Simulation summary

crystal & space group & case & experiment & method & remark & cell volume per atom [A^3/atom] \\
\hline
Mo6IrRh & Pm-3 & - & - & AM05 & - & 14.9 \\
C9H5N & P-1 & at 3 GPa & C9H5N (P-1) at ambient pressure: volume 11.57 Å³/atom (173 K, diffraction) & HSE06+D3(BJ) & doubtful: the cell isn't fully relaxed & 9.2 \\
CsHfCl3 & P63/mmc & - & - & r2SCAN meta-GGA & - & 28.5 \\
Co2Ga2Ge & P-3m1 & -2% biaxial strain in the (0001) plane & - & PET-OMat-S (machine-learned potential) & - & 13.4 \\
Pd$_8$Fe$_3$ & #12 & - & - & r2SCAN meta-GGA & - & 14.3 \\
Pt$_2$RhIr$_3$ & #156 & - & - & DFT-LDA & - & 14.2 \\
C$_9$H$_7$N$_5$ & #2 & at 3 GPa & C9H7N5 (P-1) at ambient pressure: volume 10.68 Å³/atom (293 K, diffraction) & HSE06+D3 & - & 8.8 \\
AgZrHfMg & #99 & - & - & PET-MAD-S 1.6 (machine-learned potential) & - & 20.9 \\
Co$_3$Si & #63 & - & - & DFT (PBEsol) & - & 10.3 \\
Ba2SnO4 & Fddd & - & Ba2SnO4 (I4/mmm): volume 16.17 Å³/atom (diffraction) & r2SCAN meta-GGA & - & 20.2 \\
Ni$_2$FeTa & #123 & - & - & DFT (PBEsol) & - & 11.9 \\
IrMnMoGe & #216 & - & - & DFT-LDA & - & 13.3 \\
AgS$_2$TaO$_7$ & #63 & - & - & r²SCAN+D3(BJ) & - & 13.5 \\
V$_2$TaSi$_6$ & #21 & at 2.5 GPa & - & DFT (PBEsol) & - & 13.0 \\
NiZrSi$_3$ & #65 & - & - & DFT (PBEsol) & - & 14.8 \\
TaMg$_2$S$_3$ & #164 & - & - & SevenNet-0 (machine-learned potential) & - & 16.8 \\